Computed values

Ba2ScBiO6 (P4/mmm) by MACE-MPA-0 (machine-learned potential) → cell volume per atom 16 Å3/atom
PtRuNi₂Si₄ (Pm, No. 6) by PBEsol → D(E) averaged from about 0.2 eV below to about 0.2 eV above EF 0.242 states/eV per atom
TiNb (Cmmm, No. 65), +1% biaxial strain in the (010) plane by PET-MAD-S 1.6 (machine-learned potential) (remark: doubtful: it relaxed to a cell whose proportions differ from the given one's by over 8%) → energy relative to the unstrained structure 0.749 meV atom⁻¹, avg. in-plane stress (+ = tension) 0.744 GPa
Sc₃InN₄ (R-3m, No. 166), at 10 GPa by PBEsol → relative volume variation -4.334 %
MgCdGe2O6 (R3), on the lattice of MgCdSn2O6 by r2SCAN → calculated VBM–CBM gap 1.6 eV
SnSi₅C₆ (Cm, No. 8), +1.2% biaxial strain in the (001) plane by r2SCAN (remark: doubtful) → me* 0.30 mₑ
α-silver difluoride (Pbca, No. 61), +2% biaxial strain in the (001) plane by r2SCAN+D3(BJ) → cell volume per atom 14 Å3/atom; vs measured: unstrained AgF2 (Pbca): volume 13.80 Å³/atom (diffraction)
HfZrSe4, sheet by PBEsol → softest optical mode frequency at q = 0 (negative if unstable) 53.82 cm-1
ScAlN₂ (R-3m, No. 166) by vdW-DF-cx → softest optical mode frequency at q = 0 (negative if unstable) 223.4 cm-1
MgHgCl4, sheet by HSE06 → calculated lowest direct bandgap 4.190 eV
rock-salt cesium chloride (Fm-3m, No. 225) by r2SCAN → calculated lowest direct bandgap 5.574 eV; vs measured: CsCl (Pm-3m): band gap 8.3 eV
MgCu₂ (Fd-3m, No. 227), -2.25% biaxial strain in the (111) plane, other dimensions held by PBEsol → D(E) averaged from about 0.2 eV below to about 0.2 eV above EF 0.403 states/eV per atom, avg. in-plane stress (+ = tension) -6.362 GPa